First-principles data

We ran r2SCAN on AlCdInO4 in R3m and found that its volume is 12 Å³/atom. We ran HSE06 on rhombohedral Al5N2P2As in R3m and found that its theoretical band gap is 0.0 eV. When La2Pd2GeAs in P-6m2 (at 1 GPa) is calculated with r²SCAN+D3(BJ)-ATM+SOC, the volume is 22 Å³/atom. We ran PBEsol on monoclinic Pb4STe3 in C2/m (ε_[010] = -0.75%, uniaxial) and found that its energy relative to the unstrained cell is 0.284 meV/atom and its uniaxial stress, positive in tension is -0.384 GPa. When tetragonal KrH2 in P42/mnm is calculated with BEEF-vdW (remark: without LO-TO splitting), the highest zone-center phonon frequency is 4457 cm-1. We ran PBEsol+D3(BJ) on rhombohedral AlGaSnI6 in R3 (remark: doubtful) and found that its mean electron effective mass is 0.69 m_e. When rhombohedral Al7As2Sb5 in R3m (ε_[11-20] = -2%, uniaxial) is calculated with PBEsol (remark: without LO-TO splitting), the highest zone-center phonon frequency is 362 cm-1. We ran HSE06 on tetragonal Y3ZnIn2 in P4/mmm and found that its theoretical band gap is 0.0 eV. When NbMo2C2 in R-3m is calculated with OFR2, the volume is 12 Å³/atom. When tetragonal Na2GeN2 in I4/mmm is calculated with GAM, the mean electron effective mass is 0.31 m_e. When trigonal WCrSi2C4 in P3m1 is calculated with PBEsol, the bulk modulus is 217 GPa. We ran r2SCAN on monoclinic CaWO4 in P2/c (+1.6% biaxial strain in (100), no Poisson relaxation) (remark: without LO-TO splitting) and found that its highest zone-center phonon frequency is 902 cm-1. When unstrained CaWO4 (I41/a) is measured, the highest zone-centre phonon is 910 cm⁻¹ (spontaneous Raman). When monoclinic GeSiN2O in Cm (+1% (001) biaxial strain) is calculated with HSE06, the theoretical smallest direct gap is 5.427 eV. When orthorhombic LaBiGa2O6 in Imm2 is calculated with r2SCAN, the mean electron effective mass is 0.51 m_e. We ran r2SCAN on tetragonal Ta4WMo in P4/mmm and found that its resistivity times mean free path, ρλ (along c) is 11.89 10⁻¹⁶ Ω m². When orthorhombic MnInSi in Pmmm is calculated with HSE06, the volume is 20 Å³/atom.